[LDA] γ-indium(II) selenide (R3m), sheet, 1-layer slab: electron band mass = 0.17 m_e
[rVV10] ordered WSe0.25Te1.75 (Pm), Cr substitutional on W (CrW) (site 3 of 4), dopant: Cr, 25% (remark: doubtful): a-axis lattice constant = 6.157 angstrom, b = 3.550 angstrom, unit cell dimension c = 14.05 angstrom, mean dopant–neighbour distance over the 6 closest atoms = 2.655 angstrom, atomic volume change ΔΩ/Ω0 = -1.558 %
[PBE] PbSi2Ge3 (P3m1), (11-20) surface, 6.2 Å film: mean nearest-neighbor separation = 2.475 angstrom, film thickness measured between the outermost atomic centers = 5.229 angstrom, shortest interatomic contact = 2.360 angstrom
[PET-OMAD-S (machine-learned potential)] B4PN3 (P-43m): modulus of rigidity (Hill average) = 239.0 GPa, Young's modulus (Voigt–Reuss–Hill average) = 558.1 GPa, highest zone-center phonon frequency of the computed cell = 1169 cm⁻¹, BN–BP mixing energy (F-43m endmembers as reference) = 500.1 meV per atom
[vdW-DF2] alpha-MoO3 (Pnma), sheet, 2 layers: cleavage energy = 0.39 J m-2
[MS2] Na3CoF6 (sodium hexafluorocobaltate) (Fm-3m): highest spin magnetic moment among all atomic sites = 3.200 μ_B
[PBE] MnFeNi (I4mm), neutral Mn vacancy defect (VMn), 54-atom supercell: DOS near EF (about ±0.4 eV) = 1.131 states/eV per atom, DOS spin polarization near EF = 2.26 %, highest spin magnetic moment among all atomic sites = 2.878 μ_B
[PBEsol] Heusler VMn2Al (Fm-3m), (110) surface, 4.1 Å film (remark: doubtful): surface energy σ = 2.61 J m-2
[LDA] Ge2BiSbTe5 (Cm) (remark: doubtful: the cell and its end members may not have kept one structure): Ge2Bi2Te5–Ge2Sb2Te5 mixing energy (Cm endmembers as reference) = 2.262 meV per atom
[MACE-MPA-0 (machine-learned potential)] Hf3GeSi4O16 (P1): atomic volume = 17.7 Å3/atom
[PBEsol] alpha-cristobalite silicon(IV) oxide, (100) facet, 7.5 Å thick: surface energy σ = 0.48 J m-2; vs observed: SiO2 (phase not stated): mean surface energy 0.2577 J/m² (powder, filler surface in air, sum of dispersion and polar components, gravimetric wetting measurement)
[PBE] PdAu (R-3m) (remark: doubtful): DOS near EF (about ±0.2 eV) = 0.624 states/eV per atom
[GFN1-xTB (tight binding)] Ga3AsP2 (Cc): atomic volume = 22.9 Å3/atom
[PBE] Ti2CN (P4/mmm), V substituting for Ti (next to 4 C and 2 N), 1 in 16: substitutional energy = 1.11 eV
[PBEsol] BaAg2S2 (P-3m1), (11-20) surface, 4.3 Å film: mean nearest-neighbor separation = 2.553 angstrom, film thickness measured between the outermost atomic centers = 2.241 angstrom, shortest interatomic contact = 2.429 angstrom
[PBE] Li2MnV3O8 (R3), neutral O vacancy (next to 1 Mn and 3 V), 28-atom cell: M_tot per cell = 16 μ_B, highest spin magnetic moment among all atomic sites = 4.226 μ_B
[PBE] ZrO2 (zirconium(IV) oxide) (P42/nmc), (100) facet, 9.1 Å thick: VBM depth below vacuum = 5.07 eV
[LDA] Ru2PtNi (Cm), (010) facet, 5.3 Å thick: work function Φ = 5.14 eV
[RPBE] Ni6GaSi (P4/mmm) (remark: doubtful): DOS near EF (about ±0.4 eV) = 0.714 states/eV per atom, DOS spin polarization near EF = -25.06 %
[PET-MAD-S 1.6 (machine-learned potential)] fluorite-type PtGa2 (Fm-3m): formation energy per atom = -0.63 eV/atom
[RPBE] Sn4Ge8SeS3Te8 (P3m1): hole effective mass (harmonic mean over directions) = 0.148 m_e
[PBE+D3] Ge3C (P63mc) (remark: doubtful): DOS near EF (about ±0.4 eV) = 0.177 states/eV per atom
[PBE] HfWO4 (Cmmm), (010) surface, 10.5 Å film: work function Φ = 3.25 eV
[r2SCAN] TiMoSi2 (Pmn21), (100) facet, 4.0 Å thick: work function Φ = 4.43 eV
[LDA] Mg2SiGeO6 (R3): formation energy per atom = -2.87 eV/atom
[PBEsol] La2ScAlO6 (R-3): D_calc = 6.247 g/cc, mean nearest-neighbor separation = 2.022 angstrom, a-axis lattice constant = 5.546 angstrom, unit cell dimension c = 13.34 angstrom, La–neighbour distance averaged over the 6 closest atoms = 2.561 angstrom
[PBEsol] BaHfCCl (R3m), (11-20) facet, 7.1 Å thick (remark: doubtful: it includes the strain energy of another functional's geometry): surface energy σ = 0.88 J m-2
[r2SCAN] K2PO3F (dipotassium fluorophosphate) (Pnma): a-axis lattice constant = 7.547 angstrom, b = 5.930 angstrom, unit cell dimension c = 10.06 angstrom; vs observed: a = 7.543, b = 5.953, c = 10.16 Å (diffraction, on the paper's own axes)
[PBE] GaSb (gallium(III) antimonide), (110) facet, 8.6 Å thick: calculated minimum direct band gap = 1.081 eV; vs observed: bulk GaSb (F-43m): band gap 0.68 eV (300 K)
[LDA] 2H-tantalum disulphide, sheet, N = 3 layers: work function Φ = 6.20 eV; vs observed: TaS2 (P63/mmc): work function 5.6 eV
[PBEsol] tetragonal calcium titanium trioxide: highest zone-center phonon frequency of the computed cell = 827.1 cm⁻¹
[PBEsol] wurtzite gallium monoarsenide, (10-10) facet, 3.5 Å thick: mean nearest-neighbor separation = 2.424 angstrom, film thickness measured between the outermost atomic centers = 1.837 angstrom, shortest interatomic contact = 2.424 angstrom